DFT results

Calculations on AlHg4Tl2Br4Cl5 (P1) with HSEsol, of the electrons alone, at long wavelengths yield a linear birefringence of 0.308 and a refraction index of 1.929. Calculations on In4Ge4Si4AsP3 (Cm) with r2SCAN, of the electrons alone, at long wavelengths yield a linear birefringence of 0.130 and a refraction index of 3.484. With r2SCAN, of the electrons alone, at long wavelengths, we obtain for Be2Ac2O5 (C2/c) a linear birefringence of 0.040 and a refraction index of 2.005. Calculations on Al3GaP2S3 (P21) with r2SCANh, of the electrons alone, at long wavelengths yield a linear birefringence of 0.097 and a refraction index of 2.367. Calculations on BeS2 (Pa-3) with HSE06, of the electrons alone, at long wavelengths yield a linear birefringence of 0.000 and a refraction index of 2.776. In experiments on HBO2 (phase not stated), the refractive index is 1.62 (at 589 nm). With r2SCAN, of the electrons alone, at long wavelengths, we obtain for metaboric acid (HBO2) (P1) a linear birefringence of 0.075 and a refraction index of 1.650. With r2SCAN, of the electrons alone, at long wavelengths, we obtain for BAsO3 (P212121) a linear birefringence of 0.092 and a refraction index of 1.690. When ZnP2 (P41212) is measured, the refractive index is 3.115 (single crystal, at 632.8 nm, along c, 293 K). Calculations on tetragonal zinc diphosphide with r2SCANh, of the electrons alone, at long wavelengths yield a linear birefringence of 0.115 and a refraction index of 2.900. Calculations on HfAl10Tl8Cs2Ge9O40 (P-4) with HSE06, of the electrons alone, at long wavelengths yield a linear birefringence of 0.036 and a refraction index of 1.637. Calculations on Lu2LiKO4 (P-3m1) with HSE06, of the electrons alone, at long wavelengths yield a linear birefringence of 0.167 and a refraction index of 1.776. Calculations on AlBe3AsTe3 (Pmn21) with HSEsol, of the electrons alone, at long wavelengths yield a linear birefringence of 0.082 and a refraction index of 2.716. Calculations on GaScAs2 (Pmc21) with r2SCAN, of the electrons alone, at long wavelengths yield a linear birefringence of 0.164 and a refraction index of 3.214.